Calculated properties

Crystal & Space group & System & Theory & Atomic volume [Å³ per atom] & experiment \\
\hline
Ge2O6Ti & C222, No. 21 & at a pressure of 7.5 GPa & PET-OMat-S (machine-learned potential) & 16.6 & - \\
trinickel tetrasulfide & Fd-3m, No. 227 & - & r²SCAN & 14.8 & volume = 16.05 Å³/atom (diffraction) \\
Fe4In2NbTa & R-3m, No. 166 & biaxially strained by -1.2% in the (0001) plane & PBE & 14.1 & - \\
Bi2NbTa & Pc, No. 7 & - & PBEsol & 22.3 & - \\
Ru3Sb & Pmmn, No. 59 & - & PBEsol & 14.8 & - \\
AlBaSi & P-6m2, No. 187 & - & r2SCAN+D3(BJ) & 27.6 & - \\
N2NaSb & R-3m, No. 166 & - & PBE & 13.4 & - \\
NbSb2Ta & Imm2, No. 44 & biaxially strained by -0.8% in the (100) plane & PBEsol & 20.5 & - \\
CGeSnTa & P3m1, No. 156 & - & PET-OMat-S (machine-learned potential) & 18.9 & - \\
rock-salt titanium nitride & Fm-3m, No. 225 & -1% [001] uniaxial strain & GFN1-xTB (tight binding) & 9.1 & unstrained TiN (Fm-3m): volume = 9.49 Å³/atom (diffraction) \\
PbSSeSn & Pmm2, No. 25 & biaxially strained by -0.75% in the (001) plane & optB86b-vdW & 27.1 & - \\
FeRu & Cmmm, No. 65 & - & LDA & 12.3 & - \\
Al8Cu3Pt & C222, No. 21 & biaxially strained by -0.75% in the (001) plane & PET-OMat-S (machine-learned potential) & 15.2 & - \\
C3HfNbW & P3m1, No. 156 & - & r²SCAN & 11.3 & - \\
Ge2Si3 & R3m, No. 160 & - & Tersoff (force field) & 21.0 & - \\
BaBiFeSe6Sr & F-43m, No. 216 & - & PBE & 28.6 & - \\